DFT-r2SCAN run on (010)-oriented NiMoTi3 surface (space group Cmcm) finished: adsorption energy of the undissociated H2O molecule with the r²SCAN meta-GGA = -0.85 eV
DFT-r2SCAN run on (40-1)-oriented Ta2KTe4 surface (space group C2/m) finished: γ_surf = 0.2 J/m²
r2SCAN+U+rVV10 run on Gd2MoO6 (space group C2/c), (110) surface finished: γ_surf = 1.1 J/m²
DFT-HSE06 run on Mg7GeSb8F40 (space group P1) finished: computed band gap with SOC = 5.35 eV
r2SCAN+U run on (001)-oriented Fe8VO32P7 surface (space group P1) finished: γ_surf = 0.6 J/m²
DFT-HSE06 run on Th3N4 (space group R-3m) finished: computed bandgap energy = 2.4 eV; vs experimental value: band gap 1.7 eV
DFT-r2SCAN run on (21-30)-oriented Ag3Y7 surface (space group P63mc) finished: workfunction = 3.2 eV
DFT-r2SCAN run on (110)-oriented Be2CuRu surface (space group P4/mmm) finished: γ_surf = 2.8 J/m²
r2SCANh run on Al8In3MoSb12 (space group P1) finished: density ρ = 4.78 g/cm^3, energy above the convex hull of competing phases = 108 meV atom⁻¹
r2SCAN+rVV10 run on (010)-oriented MgCa2TeO6 surface (space group P21/c) finished: γ_surf = 1.6 J/m²
r2SCAN+U run on (010)-oriented V6SrO11 surface (space group Ama2) finished: H adsorption energy at an anion site = -0.56 eV
r2SCAN+rVV10 run on (0001)-oriented CuSr2O2Br surface (space group R-3m) finished: γ_surf = 0.7 J/m²
r2SCAN+rVV10 run on Zr4YN4 (space group Cm) finished: net magnetic moment μ = 0.0 μB/atom
DFT-r2SCAN run on YRh2 (space group Fd-3m) finished: E_f = -0.8 eV per atom; vs experimental value: formation enthalpy -196 kJ/mol (by direct-synthesis calorimetry)
DFT-r2SCAN run on AlFe4 (space group I4/m) finished: atomic volume = 12 A^3/atom
DFT-HSE06 run on franklinite (ZFO) finished: computed bandgap energy = 3.3 eV; vs experimental value: band gap 1.9 eV (spinel)